Calculated properties

We ran r2SCAN on strontium magnesium niobate in No. 164 and found that its atomic volume is 12.8 A^3/atom. We ran r2SCAN on L12 Mn3Ir in No. 221 and found that its atomic volume is 13.9 A^3/atom. When Li2NdTl in No. 225 is calculated with r2SCAN, the atomic volume is 21.2 A^3/atom. When Cu5ZnO8 in No. 119 is calculated with r2SCAN, the atomic volume is 10.0 A^3/atom. When rock-salt cadmium(II) sulfide in No. 225 is calculated with r2SCAN+rVV10, the atomic volume is 20.0 A^3/atom. Measurements on CdS (F-43m) find a volume of 24.81 Å³/atom (diffraction). We ran r2SCAN on lithium orthomolybdate in No. 139 and found that its atomic volume is 16.8 A^3/atom. Experiment gives Li2MoO4 (R-3) a volume of 13.49 Å³/atom (150 K, diffraction). We ran r2SCAN+rVV10 on Cs2Th2O5 in No. 12 and found that its atomic volume is 21.7 A^3/atom. When Th2OCl in No. 129 is calculated with r2SCAN+rVV10, the atomic volume is 24.5 A^3/atom.